TiTaAl2 (Pmmm) was studied in PET-OMAD-S (machine-learned potential), where its formation energy per atom equals -0.33 eV per atom.
In experiments on LaNi2P2 (I4/mmm) at ambient pressure, the band gap is 0 eV (a metal, no gap). Within PBEsol+SOC, LaNi₂P₂ (I4/mmm, No. 139) (at 7.5 GPa) is found to have a calculated Eg of 0.00 eV.
Sn2GaO (R3m) was studied in PBEsol, where its formation energy per atom equals -0.43 eV per atom.
Within r²SCAN, LaGaSe₂ (P2₁, No. 4) (under biaxial strain of +3% in the (001) plane, other dimensions fixed) is found to have a calculated smallest direct gap of 1.132 eV.
Within HSE06, LaYCd2 (Fm-3m) (remark: doubtful: it includes the strain energy of another functional's geometry) is found to have a formation energy per atom of -0.39 eV per atom.
Within AM05, Ga₂Al₅P₇ (R3m, No. 160) (fixed Ga₂Al₅As₇ cell) is found to have a calculated Eg of 1.59 eV.
Tl2H2I3Br (Fmm2) (+0.5% biaxial strain in the (001) plane) was studied in r²SCAN, where its calculated Eg equals 2.39 eV.
Sr₂PbSnO₆ (P2₁/c, No. 14) (at 8 GPa) was studied in HSE06, where its calculated smallest direct gap equals 2.776 eV.
WZnAl₂ (I4/mmm, No. 139) was studied in MACE-MPA-0 (machine-learned potential), where its formation energy per atom equals -0.11 eV per atom.
ordered Hf₀.₇₅Zr₀.₂₅ (Cmmm, No. 65) was studied in PBEsol, where its ρ(300 K) equals 30.3 micro-ohm cm.
Ag2HgSnS2Se2 (Fmm2) was studied in LDA (remark: without LO-TO splitting), where its highest phonon wavenumber at q = 0 (without LO–TO splitting) equals 307 cm⁻¹.
Within PBEsol, BaMg6Al2 (P4/mmm) is found to have an atomic volume of 24.7 A^3/atom.
Within PET-OMat-S (machine-learned potential), LaPtNiSn (R3m, No. 160) is found to have a formation energy per atom of -0.71 eV per atom.
Au4SnPbSb4 (C2/m) was studied in AM05, where its N(E) within ~0.4 eV of EF equals 0.474 states/eV per atom.
Zn8SeTe7 (P3m1) was studied in Stillinger-Weber (force field) (remark: without LO-TO splitting), where its highest phonon wavenumber at q = 0 (without LO–TO splitting) equals 302 cm⁻¹.
Ta₂MoPd (Fm3̄m, No. 225) was studied in r²SCAN, where its atomic volume equals 16.6 A^3/atom.